Simulation summary

Formula & Symmetry & System & Functional & Remark & Highest optical phonon frequency at Γ [cm⁻¹] & measured \\
\hline
tetragonal barium titanate & P4mm & uniaxially strained by -1.2% along [001] & rigid-ion Morse (force field) & doubtful; without LO-TO splitting & 652 & unstrained BaTiO3 (P4mm): highest zone-centre phonon 519 cm⁻¹ (polycrystal, Raman) \\
GaAlNAs & P3m1 & - & GGA-PBEsol & doubtful: differences from other cells or methods may come from unequal k-meshes, smearings or other settings; without LO-TO splitting & 531 & - \\
Si$_{2}$GeSn & Pmm2 & sheared by +3% between the [100] and [001] axes & GFN1-xTB (tight binding) & without LO-TO splitting & 458 & - \\
Cd$_{4}$Se$_{3}$Te & P3m1 & under uniaxial strain of +3% in the [0001] direction, other dimensions fixed & r²SCAN & without LO-TO splitting & 185 & - \\